Computed values

Q: What does PBEsol give for CaCo3CuB (space group P6/mmm) ((0001) in-plane biaxial strain of +1.5%)?
A: The lattice constant a is 5.067 Å, the lattice constant c is 6.712 Å, the density is 6.480 g/cm³, the mean distance to the nearest neighbour is 2.227 Å, the shortest distance from Ca to its first shell of neighbours is 2.876 Å and the longest distance from Ca to its first shell of neighbours is 3.356 Å.

Q: What does r²SCAN give for ordered CuIn0.5Al0.5O2 (space group P2/m)?
A: The lattice constant a is 5.406 Å, the lattice constant b is 3.059 Å, the lattice constant c is 5.989 Å, the density is 5.869 g/cm³, the mean distance to the nearest neighbour is 1.891 Å and the β of the conventional cell is 108.0 °.

Task: estimate the HSE06 result for IrSbP (space group P21/c) (+0.8% biaxial strain in the (001) plane).
Answer: lattice constant a 6.251 Å, lattice constant b 6.211 Å, lattice constant c 6.217 Å, density 10.30 g/cm³, mean distance to the nearest neighbour 2.420 Å and shortest distance from Ir to its first shell of neighbours 2.355 Å

Task: estimate the r²SCAN result for Pb3CdSe4 (space group I4/mmm) (under 8 GPa).
Answer: lattice constant a 5.862 Å, lattice constant c 11.59 Å, density 8.754 g/cm³, mean distance to the nearest neighbour 2.839 Å, shortest distance from Pb to its first shell of neighbours 2.897 Å and longest distance from Pb to its first shell of neighbours 3.066 Å

Q: What does r²SCAN give for Ir5Ni3 (space group I-4m2) ((001) in-plane biaxial strain of -0.8%)?
A: The lattice constant a is 3.681 Å, the lattice constant c is 15.19 Å, the density is 18.34 g/cm³, the mean distance to the nearest neighbour is 2.597 Å, the shortest distance from Ni to its first shell of neighbours is 2.591 Å and the longest distance from Ni to its first shell of neighbours is 2.686 Å.

Q: What does PBEsol give for Co2NiIn3 (space group P4/mmm)?
A: The lattice constant a is 3.099 Å, the lattice constant c is 9.190 Å, the density is 9.803 g/cm³ and the mean distance to the nearest neighbour is 2.669 Å.

Task: estimate the r²SCAN result for Mg2Ge2P3As (space group C2) (P1 order with 67% unlike pairs).
Answer: lattice constant a 12.20 Å, lattice constant b 5.834 Å, lattice constant c 5.794 Å, density 3.312 g/cm³ and mean distance to the nearest neighbour 2.396 Å

Q: What does HSE06 give for 3R-CuAlO2 (under uniaxial strain of +2% in the [1-100] direction)?
A: The lattice constant a is 2.892 Å, the lattice constant c is 16.91 Å, the density is 5.045 g/cm³, the mean distance to the nearest neighbour is 1.874 Å, the shortest distance from O to its first shell of neighbours is 1.864 Å and the longest distance from O to its first shell of neighbours is 1.934 Å.
In the lab, unstrained CuAlO2 (rhombohedral, R-3m) shows a = 2.864, c = 16.95 Å and a density of 5.104 g/cm³ (X-ray).

Task: estimate the r²SCAN result for ordered V3Te0.5Se0.5 (space group P3) (under 6 GPa).
Answer: lattice constant a 6.721 Å, lattice constant c 8.226 Å, density 7.930 g/cm³, mean distance to the nearest neighbour 2.432 Å, shortest distance from V to its first shell of neighbours 2.348 Å and longest distance from V to its first shell of neighbours 3.034 Å

Q: What does HSE06+D3 give for C5H11NO5 (space group Cc)?
A: The lattice constant a is 9.216 Å, the lattice constant c is 7.810 Å, the density is 1.546 g/cm³, the mean distance to the nearest neighbour is 1.096 Å, the β of the conventional cell is 111.8 ° and the shortest distance from H to its first shell of neighbours is 0.981 Å.

Task: estimate the r²SCAN result for In7N3As3Sb (space group Imm2).
Answer: lattice constant a 4.024 Å, lattice constant b 4.051 Å, lattice constant c 39.41 Å, density 6.164 g/cm³ and mean distance to the nearest neighbour 2.413 Å

Task: estimate the r2SCAN+D3(BJ) result for TiSnTaS6 (space group R3) ((0001) in-plane biaxial strain of +1.6%).
Answer: lattice constant a 6.288 Å, lattice constant c 17.11 Å, density 4.590 g/cm³, mean distance to the nearest neighbour 2.427 Å, shortest distance from S to its first shell of neighbours 2.403 Å and longest distance from S to its first shell of neighbours 2.629 Å

Q: What does r2SCAN+rVV10 give for SnMoS2Se2 (space group Pm) (under 4 GPa)?
A: The lattice constant a is 5.461 Å, the lattice constant b is 3.476 Å, the lattice constant c is 6.570 Å, the density is 5.820 g/cm³ and the mean distance to the nearest neighbour is 2.468 Å.

Q: What does r²SCAN give for SnGeSi7C3 (space group Cm) (-4.5% biaxial strain in the (001) plane)?
A: The lattice constant a is 12.88 Å, the lattice constant b is 3.285 Å, the lattice constant c is 8.625 Å, the density is 3.967 g/cm³, the mean distance to the nearest neighbour is 2.009 Å and the shortest distance from C to its first shell of neighbours is 1.837 Å.

Task: estimate the r²SCAN result for Hf2W2N3 (space group Imm2) ((010) in-plane biaxial strain of -1%).
Answer: lattice constant a 4.331 Å, lattice constant b 4.424 Å, lattice constant c 8.594 Å, density 15.46 g/cm³, mean distance to the nearest neighbour 2.151 Å and shortest distance from W to its first shell of neighbours 2.125 Å

Q: What does HSE06 give for ordered Mg0.25Hg0.5Zn0.25Te (space group Pmm2) (under uniaxial strain of -2% in the [001] direction)?
A: The lattice constant a is 4.582 Å, the lattice constant b is 9.196 Å, the lattice constant c is 6.282 Å, the density is 6.281 g/cm³, the mean distance to the nearest neighbour is 2.734 Å and the shortest distance from Te to its first shell of neighbours is 2.661 Å.

Q: What does r²SCAN give for orthorhombic ZnGeN2 (space group Pna2_1)?
A: The lattice constant a is 5.453 Å, the lattice constant b is 6.434 Å, the lattice constant c is 5.193 Å, the density is 6.052 g/cm³, the mean distance to the nearest neighbour is 1.900 Å and the shortest distance from Ge to its first shell of neighbours is 1.855 Å.
As measured, it has a = 5.467, b = 6.446, c = 5.191 Å (powder XRD, on the paper's own axes).

Task: estimate the HSE06+D3 result for CdSn3O4 (space group I4mm) (under 4 GPa).
Answer: lattice constant a 5.295 Å, lattice constant c 8.844 Å, density 7.132 g/cm³, mean distance to the nearest neighbour 2.164 Å, shortest distance from Cd to its first shell of neighbours 2.257 Å and longest distance from Cd to its first shell of neighbours 2.257 Å

Q: What does r²SCAN give for Hf3Ge2 (space group P4/mbm) ((001) in-plane biaxial strain of -1.2%)?
A: The lattice constant a is 7.030 Å, the lattice constant c is 3.739 Å, the density is 12.23 g/cm³, the mean distance to the nearest neighbour is 2.676 Å, the shortest distance from Ge to its first shell of neighbours is 2.589 Å and the longest distance from Ge to its first shell of neighbours is 2.837 Å.
Experiment gives unstrained Hf3Ge2 (U3Si2 type, P4/mbm) a = 7.06, c = 3.72 Å.

Task: estimate the r²SCAN result for hexagonal Laves phase Mn2Co3Ge (space group P6_3/mmc) ((11-20) in-plane biaxial strain of -0.5%).
Answer: lattice constant a 4.755 Å, lattice constant c 7.754 Å, density 7.825 g/cm³, mean distance to the nearest neighbour 2.459 Å, shortest distance from Mn to its first shell of neighbours 2.758 Å and longest distance from Mn to its first shell of neighbours 2.958 Å
In experiments on unstrained Mn2Co3Ge (P63/mmc), a = 4.803, c = 7.739 Å (X-ray diffraction).

Q: What does HSE06+D3 give for CaAgTeI (space group R-3m)?
A: The lattice constant a is 4.555 Å, the lattice constant c is 43.90 Å, the density is 5.084 g/cm³ and the mean distance to the nearest neighbour is 2.996 Å.

Q: What does r²SCAN give for NiPd5Si3 (space group I-4m2)?
A: The lattice constant a is 4.011 Å, the lattice constant c is 16.57 Å, the density is 8.410 g/cm³, the mean distance to the nearest neighbour is 2.414 Å, the shortest distance from Si to its first shell of neighbours is 2.381 Å and the longest distance from Si to its first shell of neighbours is 2.495 Å.

Q: What does HSE06 give for CdCN2 (space group R-3m) ((0001) in-plane biaxial strain of -0.8%)?
A: The lattice constant a is 3.549 Å, the lattice constant c is 14.60 Å, the density is 4.769 g/cm³, the mean distance to the nearest neighbour is 1.513 Å, the shortest distance from N to its first shell of neighbours is 1.225 Å and the longest distance from N to its first shell of neighbours is 1.225 Å.
Experimentally, unstrained CdCN2 (R-3m) has a = 3.532, c = 14.555 Å (diffraction).

Q: What does r2SCAN+D3(BJ) give for ordered Ga0.625Al0.375Se0.625S0.375 (space group P3m1) (under 4.5 GPa)?
A: The lattice constant a is 3.605 Å, the lattice constant c is 30.14 Å, the density is 4.507 g/cm³, the mean distance to the nearest neighbour is 2.366 Å, the shortest distance from Al to its first shell of neighbours is 2.301 Å and the longest distance from Al to its first shell of neighbours is 2.528 Å.